{"formula": "ZnGaON", "sg": "Pmc21", "xc": "DFT (r2SCAN)", "formation energy from the elements [eV per atom]": -1.08}
{"formula": "Ti₄CO₅", "sg": "C2/m, #12", "xc": "DFT (r2SCAN)", "density [g/cm^3]": 4.34, "E_hull (compound itself excluded from the hull) [meV per atom]": 51, "atomization energy per atom [eV per atom]": 6.80, "N(EF) [per eV per atom]": 0.38}
{"formula": "Rb2Sb4S7", "sg": "P-1", "xc": "r2SCAN with independent particles and HSE06's gap, at long wavelengths", "Δn(ω→0) in the IPA": 0.356, "static refractive index in the independent-particle approximation": 2.59}
{"formula": "MoAl5", "sg": "R-3c", "xc": "DFT (r2SCAN)", "formation energy from the elements [eV per atom]": -0.26}
{"formula": "SrPtZn₃Ge", "sg": "P6̄m2, #187", "xc": "G0W0@r2SCAN", "G0W0 electron lifetime at 2 eV [fs]": 6.67, "G₀W₀ IMFP for 2 eV electrons [nm]": 4.1, "G₀W₀ IMFP for 5 eV electrons [nm]": 1.5, "G0W0 quasiparticle lifetime of holes 2 eV below the Fermi level [fs]": 7.0, "inelastic scattering length of holes at 2 eV in the G0W0 approximation [nm]": 3.5}
{"formula": "CuPtSbS₃", "sg": "P2₁2₁2₁, #19", "xc": "hybrid DFT (HSE06)", "theoretical minimum direct band gap [eV]": 1.38, "theoretical band gap including spin-orbit coupling [eV]": 1.19}
{"formula": "AcMn₂O₆", "sg": "P3̄1m, #162", "xc": "r2SCAN, with independent particles", "Im(ñ) of the film at 193 nm": 1.20, "index of refraction of the film at 193 nm": 1.28}
{"formula": "ordered ZnTe₀.₈S₀.₂", "sg": "Imm2, #44", "xc": "AMSET without the carriers' screening of phonons (r2SCAN's bands fitted to HSE06's, with spin-orbit coupling)", "AMSET-calculated electron mobility μe at 900 K [cm2/V·s]": 84, "peak n-type thermoelectric power factor S²σ at 900 K from AMSET [μW/(cm K²)]": 4.8, "Seebeck coefficient calculated with AMSET at 900 K and an electron concentration of 10¹⁹ cm⁻³ [uV/K]": -206, "maximum n-type thermoelectric figure of merit at 900 K for an assumed κL": 0.36, "AMSET electron mobility along the second-best axis at 900 K [cm2/V·s]": 87, "1/τ_POP (electrons, pure crystal, 900 K) [per ps]": 102.4}
{"formula": "spinel MnSc₂Se₄", "xc": "hybrid DFT (HSE06)", "theoretical energy gap [eV]": 1.89}
{"formula": "CuCdAlS₃", "sg": "Cm, #8", "xc": "r2SCAN+rVV10", "modulus of rigidity [GPa]": 27, "elastic modulus (E) [GPa]": 72}
{"formula": "ordered Mg₀.₈Cd₀.₂S", "sg": "R3m, #160", "xc": "hybrid DFT (HSE06)", "κL along a at 300 K (HSE06, BTE) [W/(m·K)]": 19.14, "bb component of the lattice thermal conductivity tensor at 300 K (BTE with HSE06 force constants) [W/(m·K)]": 19.14, "phonon thermal conductivity along c at 300 K from Boltzmann transport calculations with the HSE06 hybrid functional [W/(m·K)]": 5.41, "Λ at κ_cum/κL = 0.5 (HSE06 phonon BTE, 300 K) [nm]": 43.2, "orientation-averaged phonon thermal conductivity at 300 K excluding phonon-isotope scattering (BTE with the HSE06 hybrid functional) [W/(m·K)]": 15.25, "four-phonon contribution to the total scattering rate of heat-carrying phonons at 300 K (HSE06) [%]": 11.8}
{"formula": "La₂Be₂O₅", "sg": "C2/c, #15", "xc": "DFT (r2SCAN)", "net spin moment [μB/atom]": 0.00}
{"formula": "BaCd", "sg": "Cmcm", "case": "(150) surface", "xc": "r2SCAN+rVV10", "WF [eV]": 2.50}
{"formula": "Rb2Zn5Sb4", "sg": "Cmcm", "xc": "r2SCAN+rVV10", "atomic volume [Å3/atom]": 26.2, "expt.": "volume = 26.49 Å³/atom (200 K, diffraction)"}
{"formula": "Ni4(PO4)3", "sg": "I-42d", "case": "temperature: 100, grain: 60", "xc": "r2SCAN+U", "remark": "without scattering by electrons or spins; metallic, and in good metals electrons carry most of the heat; the lattice part leaves out scattering by electrons, so may be too high", "phonon thermal conductivity κph in the direction where it is highest, from the Boltzmann equation with r2SCAN+U at 100 K [W/(m·K)]": 35.11, "average lattice thermal conductivity of the isotopically pure crystal at 100 K (BTE, r2SCAN+U) [W/(m·K)]": 32.02, "κph,a (100 K, r2SCAN+U BTE) [W/(m·K)]": 35.11, "lattice thermal conductivity along the b axis at 100 K (BTE, r2SCAN+U) [W/(m·K)]": 35.11, "c-axis lattice thermal conductivity at 100 K from the Boltzmann transport equation with r2SCAN+U [W/(m·K)]": 22.60}
{"formula": "Mg₃P₂", "sg": "P4₂/nmc, #137", "xc": "hybrid DFT (HSE06)", "theoretical energy gap [eV]": 2.10, "expt.": "Mg3P2 (Ia-3): band gap = 1.6 eV (approximate value)"}